monoclinic Mg<sub>3</sub>LiKO<sub>4</sub> (No. 8); LDA; hole mass (harmonic mean over directions): 1.332 m_e
rhombohedral AlMg<sub>3</sub>Ba<sub>2</sub> (No. 166); HISS; volume: 31.9 Å³/atom; vs experimental value: AlMg3Ba2 (P63/mmc): volume 29.41 Å³/atom (293 K, diffraction)